| Crystal | Symmetry | Case | Theory | Remark | Result | lab value |
|---|---|---|---|---|---|---|
| BaAu2Si2 | I4/mmm, #139 | - | r²SCAN+SOC | - | density of states within about 0.2 eV of the Fermi level 0.366 states/eV per atom | - |
| Ta2Au | I4/mcm, #140 | in the unit cell of Zr2Au | LDA | - | density of states within about 0.2 eV of the Fermi level 1.101 states/eV per atom | - |
| CuCoP | F-43m, #216 | - | HSE06 | doubtful: a missing or small moment may come from starting with too little spin, or none | density of states within about 0.2 eV of the Fermi level 0.594 states/eV per atom; mean Fermi velocity 6.094 10⁵ m/s | - |
| TaAu3 | P4/mmm, #123 | - | HSE12s | - | density of states within about 0.2 eV of the Fermi level 0.452 states/eV per atom; mean Fermi velocity 7.447 10⁵ m/s | - |
| Pd5ZnSe | P4/mmm | - | rSCAN | - | density of states within about 0.2 eV of the Fermi level 0.273 states/eV per atom | - |
| PdCo3GeSi3 | R3, #146 | - | LDA | - | density of states within about 0.2 eV of the Fermi level 0.439 states/eV per atom | - |
| Fe3Ag3O4 | R-3m | - | LDA | not the ground state | density of states within about 0.2 eV of the Fermi level 1.089 states/eV per atom; spin polarisation near the Fermi level -82.70 %; largest spin moment on one atom 3.187 μB | - |
| tantalum tetrafluoride (TaF4) | I4/mmm, #139 | (001)-plane biaxial strain: -3% | rVV10 | - | density of states within about 0.2 eV of the Fermi level 0.585 states/eV per atom; energy relative to the unstrained cell 26.14 meV/atom; mean in-plane stress, positive in tension -11.70 GPa | - |
| L12 FePd3 | - | (110)-plane biaxial strain: +1.5% | HSE06 | - | density of states within about 0.2 eV of the Fermi level 0.358 states/eV per atom; spin polarisation near the Fermi level -36.52 %; largest spin moment on one atom 3.857 μB; energy relative to the unstrained cell 5.573 meV/atom; mean in-plane stress, positive in tension 4.023 GPa | unstrained FePd3 (Cu3Au (L1_2) type, ordered, Pm-3m): ordered moment = 3 μB (for Fe, extrapolated to 0 K, neutron diffraction and magnetization) |
| MnGaGe | P4/nmm, #129 | +1.5% [110]/[001] shear strain | r²SCAN | - | density of states within about 0.2 eV of the Fermi level 0.507 states/eV per atom; spin polarisation near the Fermi level -24.04 %; largest spin moment on one atom 3.314 μB; energy relative to the unstrained cell 0.697 meV/atom; shear stress 0.941 GPa | unstrained MnGaGe (Cu2Sb type, P4/nmm): ordered moment = 1.66 μB (for Mn, M(I) site) |
| PtZn2 | I4/mmm | on the lattice of PtAu2 | PBEsol | - | density of states within about 0.2 eV of the Fermi level 0.352 states/eV per atom; Drude plasma energy (mean over directions) 7.161 eV; Drude plasma energy (in the basal plane) 6.263 eV; Drude plasma energy (along c) 8.682 eV; resistivity times mean free path, ρλ (mean over directions) 10.08 10⁻¹⁶ Ω m²; resistivity times mean free path, ρλ (in the basal plane) 12.42 10⁻¹⁶ Ω m² | - |
| Cu2ZnPbSe4 | I-4 | at 4 GPa | r²SCAN | - | density of states within about 0.2 eV of the Fermi level 0.208 states/eV per atom | - |
| Ba2Sc2P2C | I4/mmm, #139 | in the unit cell of Ba2Sc2P2O | HSE06 | - | density of states within about 0.2 eV of the Fermi level 0.193 states/eV per atom | - |
| Cu4TeSe5 | I4/m | - | r²SCAN | - | density of states within about 0.2 eV of the Fermi level 0.500 states/eV per atom; shear modulus (Hill average) 35.90 GPa; Young's modulus (Hill average) 94.46 GPa; elastic constant C11 144.7 GPa; elastic constant C12 59.25 GPa; elastic constant C13 54.69 GPa | - |
| TaNbVN3 | Amm2, #38 | - | vdW-DF3-opt1 | - | density of states within about 0.2 eV of the Fermi level 0.143 states/eV per atom | - |
| ZrAuZn4 | P6/mmm, #191 | - | LDA | - | density of states within about 0.2 eV of the Fermi level 0.403 states/eV per atom | - |
| BePbGe2P4 | I-4, #82 | in the unit cell of BeCdGe2P4 | MS0 | - | density of states within about 0.2 eV of the Fermi level 0.444 states/eV per atom | - |
| LaPtZnAl2 | I4mm | - | AM05+SOC | - | density of states within about 0.2 eV of the Fermi level 0.588 states/eV per atom | - |
| aluminum (Al) | Fm-3m, #225 | +1.12% [001]/[110] shear strain | TM | - | density of states within about 0.2 eV of the Fermi level 0.376 states/eV per atom; mean Fermi velocity 14.54 10⁵ m/s; Drude plasma energy (mean over directions) 12.20 eV; resistivity times mean free path, ρλ (mean over directions) 5.157 10⁻¹⁶ Ω m²; energy relative to the unstrained cell 0.458 meV/atom; shear stress 0.616 GPa | unstrained Al (Fm-3m): plasma energy = 15.2 eV (from fit of measured dielectric function to free-electron model, optical), product of resistivity and mean free path = 7.6 10⁻¹⁶ Ω m² (single crystal, by Fuchs' model, residual resistivity against thickness) |
| Zr2VIn3 | R-3m, #166 | - | AM05 | - | density of states within about 0.2 eV of the Fermi level 0.843 states/eV per atom; spin polarisation near the Fermi level -2.40 %; largest spin moment on one atom 0.869 μB | - |
| Cr3MnAl2 | P4mm, #99 | - | LDA | - | density of states within about 0.2 eV of the Fermi level 0.667 states/eV per atom | - |
| HfIr2B2 | I4/mmm, #139 | - | LDA | - | density of states within about 0.2 eV of the Fermi level 0.257 states/eV per atom | - |
| HfIrCu4 | F-43m | - | r²SCAN | - | density of states within about 0.2 eV of the Fermi level 0.729 states/eV per atom; Drude plasma energy (mean over directions) 3.552 eV; resistivity times mean free path, ρλ (mean over directions) 11.31 10⁻¹⁶ Ω m² | - |
| BaCuInSn | R3m, #160 | - | SCAN | - | density of states within about 0.2 eV of the Fermi level 0.426 states/eV per atom; mean Fermi velocity 4.372 10⁵ m/s | - |
| GeSi3C3Sn | Pmm2, #25 | - | rVV10 | - | density of states within about 0.2 eV of the Fermi level 0.183 states/eV per atom | - |
| ScZr3Ga2 | P-4m2 | - | PBEsol | - | density of states within about 0.2 eV of the Fermi level 0.859 states/eV per atom; Drude plasma energy (mean over directions) 3.265 eV; Drude plasma energy (in the basal plane) 3.501 eV; Drude plasma energy (along c) 2.734 eV; resistivity times mean free path, ρλ (mean over directions) 15.71 10⁻¹⁶ Ω m²; resistivity times mean free path, ρλ (in the basal plane) 13.43 10⁻¹⁶ Ω m² | - |
| ZrPtPdIn | F-43m | - | PBEsol | - | density of states within about 0.2 eV of the Fermi level 0.621 states/eV per atom; mean Fermi velocity 4.471 10⁵ m/s; shear modulus (Hill average) 32.35 GPa; Young's modulus (Hill average) 91.27 GPa; elastic constant C11 184.3 GPa; elastic constant C12 163.4 GPa | - |
| NiAs-type titanium arsenide | - | - | r²SCAN | - | density of states within about 0.2 eV of the Fermi level 0.755 states/eV per atom; mean Fermi velocity 3.153 10⁵ m/s; Drude plasma energy (mean over directions) 3.477 eV; Drude plasma energy (in the basal plane) 2.948 eV; Drude plasma energy (along c) 4.347 eV; resistivity times mean free path, ρλ (mean over directions) 13.56 10⁻¹⁶ Ω m² | - |
| Mg2ScPd3 | P4/mmm, #123 | - | PBEsol | - | density of states within about 0.2 eV of the Fermi level 0.468 states/eV per atom; elastic constant C11 115.9 GPa; elastic constant C12 100.8 GPa; elastic constant C13 114.2 GPa; elastic constant C33 84.69 GPa; elastic constant C44 51.37 GPa | - |
| CsCl-type ruthenium aluminide | - | +3% [001]/[110] shear strain | LAK | - | density of states within about 0.2 eV of the Fermi level 0.785 states/eV per atom; mean Fermi velocity 5.622 10⁵ m/s; energy relative to the unstrained cell 4.843 meV/atom; shear stress 3.795 GPa | - |
| FeGa2Si | P6_3/mmc, #194 | (0001)-plane biaxial strain: -2.4% | vdW-DF3-opt1 | - | density of states within about 0.2 eV of the Fermi level 0.440 states/eV per atom; energy relative to the unstrained cell 17.75 meV/atom; mean in-plane stress, positive in tension -8.658 GPa | - |
| MgAg3 | P6_3/mmc, #194 | - | TASK | - | density of states within about 0.2 eV of the Fermi level 0.226 states/eV per atom | - |